Li2WF6 (space group P42/mnm)
functional: r²SCAN+U
mean atomic volume: 11.1 Å³ per atom

TiNiSi-type MnNiSi
functional: DFT (r2SCAN)
mean atomic volume: 12.0 Å³ per atom

orthorhombic copper mercury aluminum telluride CuHg₂AlTe₄ (space group Pmn2₁)
functional: DFT (r2SCAN)
mean atomic volume: 31.2 Å³ per atom

monoclinic calcium cadmium arsenide Ca₂CdAs₂ (space group Cm)
functional: DFT (r2SCAN)
mean atomic volume: 25.0 Å³ per atom
lab value: volume = 25.00 Å³/atom (296 K, diffraction)

V2C (space group Pbcn)
functional: DFT (r2SCAN)
mean atomic volume: 10.8 Å³ per atom
lab value: volume = 10.99 Å³/atom (diffraction)

monoclinic Er₂Te₄O₁₁ (space group C2/c)
functional: DFT (r2SCAN)
mean atomic volume: 14.3 Å³ per atom
lab value: volume = 14.23 Å³/atom (diffraction)

monoclinic La-Mg-Ni compound La₄Mg₃Ni₂ (space group P2/m)
functional: r²SCAN+rVV10
mean atomic volume: 26.6 Å³ per atom

tetragonal Zn₂GeSe₄ (space group I4̄2m)
functional: hybrid DFT (HSE06)
mean atomic volume: 25.0 Å³ per atom

orthorhombic Mg₁₆Pt₄₈B₈O (space group Imm2), non-spin-polarized
functional: DFT (r2SCAN)
mean atomic volume: 14.7 Å³ per atom

rhombohedral Tl₃SbS₃ (space group R3m)
functional: hybrid DFT (HSE06)
mean atomic volume: 30.1 Å³ per atom

orthorhombic calcium zirconium oxide Ca₂ZrO₄ (space group Pbca)
functional: DFT (r2SCAN)
mean atomic volume: 13.9 Å³ per atom

orthorhombic lanthanum hafnium nitride LaHf₃N₅ (space group Cmcm)
functional: r²SCANh
mean atomic volume: 13.1 Å³ per atom

orthorhombic InAsSe (space group Pnma)
functional: r²SCANh
mean atomic volume: 28.4 Å³ per atom

trigonal barium lead oxide BaPb₃O₄ (space group P3̄m1)
functional: r²SCAN+rVV10
mean atomic volume: 24.0 Å³ per atom

monoclinic Cu₁₆Fe₈Si₇AsSe₃₂ (space group C2)
functional: DFT (r2SCAN)
mean atomic volume: 21.2 Å³ per atom

cubic titanium niobium oxide Ti₃NbO (space group Pm3̄m)
functional: DFT (r2SCAN)
mean atomic volume: 14.4 Å³ per atom